According to DFT-PBEsol, In2Al2As3Sb (space group Pm) has a density of 4.889 g/cc, an avg. NN distance r$_{NN}$ of 2.536 Å, a lattice parameter a of 6.906 Å, a b of 4.215 Å, a unit cell dimension c of 7.353 Å and a cell angle beta (conventional cell) of 90.28 °.
At the DFT-PBE level, Ca$_{2}$MgCdF$_{8}$ (space group Pmm2) shows a density of 3.932 g/cc, an avg. NN distance r$_{NN}$ of 2.265 Å, a lattice parameter a of 3.837 Å, a b of 5.393 Å, a unit cell dimension c of 7.528 Å and a mean nearest-neighbour (NN) distance of cadmium for a coordination number of 8 of 2.360 Å.
At the DFT-PBEsol level, CsB$_{3}$H$_{3}$ (space group Fm-3m) shows a density of 2.667 g/cc, an avg. NN distance r$_{NN}$ of 1.519 Å, a lattice parameter a of 9.430 Å and a mean nearest-neighbour (NN) distance of cesium for a coordination number of 24 of 3.429 Å. Experimentally, it has a = 9.564 Å (diffraction).
According to DFT-PBEsol, HfWN$_{2}$O$_{2}$ (space group C2/m) has a density of 8.566 g/cc, an avg. NN distance r$_{NN}$ of 1.934 Å, a lattice parameter a of 13.05 Å, a b of 3.901 Å, a unit cell dimension c of 6.734 Å and a cell angle beta (conventional cell) of 107.1 °.
At the DFT-PBEsol level, Sc$_{4}$AlGaN$_{6}$ (space group C2/m) shows a density of 4.770 g/cc, an avg. NN distance r$_{NN}$ of 2.135 Å, a lattice parameter a of 5.407 Å, a b of 9.172 Å, a unit cell dimension c of 5.406 Å and a cell angle beta (conventional cell) of 110.5 °.
According to DFT-PBE, TaMo (space group Pm-3m) has a density of 13.65 g/cc, an avg. NN distance r$_{NN}$ of 2.797 Å, a mean nearest-neighbour (NN) distance of molybdenum for a coordination number of 8 of 2.797 Å and a mean nearest-neighbour (NN) distance of tantalum for a coordination number of 8 of 2.797 Å.
According to DFT-PBEsol, PdPt$_{2}$Co$_{3}$O$_{6}$ (space group C2/m) has a density of 10.56 g/cc, an avg. NN distance r$_{NN}$ of 1.910 Å, a lattice parameter a of 4.866 Å, a b of 8.428 Å, a unit cell dimension c of 6.119 Å and a cell angle beta (conventional cell) of 105.4 °.
According to DFT-PBE, Ti$_{4}$Ni$_{3}$PtSi$_{4}$ (space group P-43m) has a density of 6.171 g/cc, an avg. NN distance r$_{NN}$ of 2.433 Å, a lattice parameter a of 5.663 Å, a mean nearest-neighbour (NN) distance of nickel for a coordination number of 8 of 2.431 Å and a mean nearest-neighbour (NN) distance of platinum for a coordination number of 8 of 2.519 Å.
According to DFT-PBE, AlIn$_{3}$Ga$_{4}$O$_{12}$ (space group P-3m1) has a density of 6.062 g/cc, an avg. NN distance r$_{NN}$ of 2.001 Å, a lattice parameter a of 3.307 Å, a unit cell dimension c of 24.37 Å, a mean nearest-neighbour (NN) distance of indium for a coordination number of 6 of 2.203 Å and a mean nearest-neighbour (NN) distance of aluminum for a coordination number of 6 of 2.096 Å.
At the DFT-PBE level, sodium orthoantimonate (Na$_{3}$SbO$_{4}$) (space group P2/c) shows a density of 4.147 g/cc, an avg. NN distance r$_{NN}$ of 2.133 Å, a lattice parameter a of 5.878 Å, a b of 6.677 Å, a unit cell dimension c of 5.516 Å and a cell angle beta (conventional cell) of 109.6 °. As measured, Na3SbO4 (P2/c) has a = 5.795, b = 6.595, c = 5.418 Å (diffraction, on the paper's own axes).
According to DFT-PBEsol, Ca$_{2}$Mg$_{2}$HfScGe$_{4}$ (space group Amm2) has a density of 5.191 g/cc, an avg. NN distance r$_{NN}$ of 2.713 Å, a lattice parameter a of 4.097 Å, a b of 10.25 Å, a unit cell dimension c of 9.792 Å and a mean nearest-neighbour (NN) distance of hafnium for a coordination number of 6 of 2.861 Å.
According to DFT-PBEsol, SnCa3Hf4O12 (space group Im-3) has a density of 7.336 g/cc, an avg. NN distance r$_{NN}$ of 2.151 Å, a lattice parameter a of 8.033 Å and a mean nearest-neighbour (NN) distance of calcium for a coordination number of 4 of 2.324 Å.
According to DFT-PBEsol, Cu$_{4}$Zr$_{3}$Pd (space group Im-3m) has a density of 8.334 g/cc, an avg. NN distance r$_{NN}$ of 2.738 Å, a lattice parameter a of 6.323 Å, a mean nearest-neighbour (NN) distance of zirconium for a coordination number of 8 of 2.738 Å and a mean nearest-neighbour (NN) distance of palladium for a coordination number of 8 of 2.738 Å.
At the DFT-PBE level, luzonite-type AlGa$_{3}$As$_{4}$ shows a density of 4.694 g/cc, an avg. NN distance r$_{NN}$ of 2.484 Å, a lattice parameter a of 5.744 Å, a mean nearest-neighbour (NN) distance of aluminum for a coordination number of 4 of 2.480 Å and a mean nearest-neighbour (NN) distance of gallium for a coordination number of 4 of 2.490 Å.
At the DFT-PBEsol level, WPN (space group P3m1) shows a density of 10.43 g/cc, an avg. NN distance r$_{NN}$ of 1.837 Å, a nearest-neighbor distance averaged over N atoms of 1.682 Å and a nearest-neighbor distance averaged over P atoms of 1.682 Å.
At the DFT-PBEsol level, lutetium oxide (Lu$_{2}$O$_{3}$) (space group R-3c) shows a density of 9.846 g/cc, an avg. NN distance r$_{NN}$ of 2.173 Å, a lattice parameter a of 5.613 Å, a unit cell dimension c of 14.76 Å and a mean nearest-neighbour (NN) distance of lutetium for a coordination number of 6 of 2.232 Å. When Lu2O3 (cubic, Ia-3) is measured, the density is 9.41 g/cm³ (298 K).